Calculated properties

Y4ClF3, freestanding sheet by DFT-PBEsol (remark: doubtful) => average DOS within approximately ±0.4 eV of the Fermi level 0.821 states/eV per atom
orthorhombic Fe2PtNi (110) [Pmmm], thickness t = 6.3 Å by DFT-PBEsol => magnetic moment 1.71 μB per atom
cubic ordered Ta0.5Nb0.5 [Pm-3m] by DFT (r2SCAN) => cell volume per atom 18.2 Å³/atom
Co2NiSi6 [Immm], (001) surface, 16.8 Å film by WC (remark: doubtful: it includes the strain energy of another functional's geometry) => specific surface energy 1.96 J/m^2
tetragonal GeO2, point defect H_{i}^{0}, 24 atoms per supercell by DFT (LDA) => theoretical widest band gap in the vicinity of the Fermi level 1.956 eV, theoretical occupied-unoccupied gap 0.000 eV; vs lab value: undoped GeO2 (rutile, P42/mnm): band gap 4.68 eV (10 K, optical absorption)
monoclinic HfO2 [P21/c], (001) surface, 7.8 Å film by DFT-PBEsol (remark: doubtful: the cells may differ in a second way, such as a distortion that only some of them made, so their differences needn't come from the stated change) => electron affinity (EA) 3.09 eV; vs lab value: HfO2 (phase not stated): electron affinity 2.7 eV
orthorhombic ordered InBr0.5I0.5 (110) [Amm2], thickness t = 9.8 Å by DFT-PBE (remark: doubtful: it includes the strain energy of another functional's geometry) => specific surface energy 0.05 J/m^2
orthorhombic FeNi3B4 [Amm2] by DFT-PBE => magnetic moment 0.12 μB per atom
orthorhombic HfZr2CN2 [Immm] by DFT (r2SCAN) => average DOS within approximately ±0.2 eV of the Fermi level 0.256 states/eV per atom
triclinic SnGe2SiO8 [P-1] by AM05 => theoretical energy gap 1.87 eV
hexagonal TiNbAlC (11-20) [P63mc], thickness t = 6.2 Å by DFT (r2SCAN) => vacuum work function 3.31 eV
trigonal TiMoN2 (11-20) [P-3m1], thickness t = 9.9 Å by DFT-PBE => vacuum work function 3.41 eV
orthorhombic VNbN2 (110) [Cmc21], thickness t = 3.9 Å by DFT (LDA) => vacuum work function 3.29 eV
VW2Si6 [C2/m], (010) surface, 6.7 Å film by DFT-PBEsol => average DOS within approximately ±0.2 eV of the Fermi level 0.879 states/eV per atom
rhombohedral ordered Cd0.5Zn0.5Se (11-20) [R3m], thickness t = 10.3 Å by DFT (r2SCAN) => specific surface energy 0.34 J/m^2
hexagonal NbWS2Se2 [P-6m2], point defect Ta_{Nb}, 1/4 substitution by PBE+D3(BJ) => average DOS within approximately ±0.4 eV of the Fermi level 0.387 states/eV per atom
trigonal Si3C (11-20) [P3m1], thickness t = 10.1 Å by DFT (LDA) => vacuum work function 4.76 eV
tetragonal ordered Mg0.5Zn0.5O (101) [I41/amd], thickness t = 7.7 Å by DFT-PBE => average distance from each atom to its closest neighbor 2.034 Å, separation of the film's two opposite outermost atomic planes 6.623 Å, closest atom–atom distance 1.991 Å
hexagonal LaIr3Ge2 [P6/mmm], point defect V_{Ge}^{0}, 36-atom supercell, elemental reference states by DFT-PBEsol => defect formation energy 2.46 eV
CoFe, (110) slab, approximately 12 Å thick, with Ti on the outermost Fe sites by DFT (r2SCAN) (remark: doubtful) => vacuum work function 4.29 eV
ThSi2-type BaGe2 [I41/amd] by PW91 (remark: doubtful: it includes the strain energy of another functional's geometry) => formation energy per atom -0.51 eV per atom
GeSb2Se2Te2 [R-3m], (10-11) surface, 7.1 Å film by DFT-PBEsol => specific surface energy 0.30 J/m^2
orthorhombic ordered Hf0.5Zr0.5Si (010) [Pmc21], thickness t = 5.2 Å by DFT (r2SCAN) (remark: doubtful: it includes the strain energy of another functional's geometry) => specific surface energy 2.39 J/m^2
WS2, point defect V_{S}^{0} in a sheet, 36 atoms per supercell by hybrid DFT (HSE06) => theoretical widest band gap in the vicinity of the Fermi level 2.011 eV, theoretical occupied-unoccupied gap 2.011 eV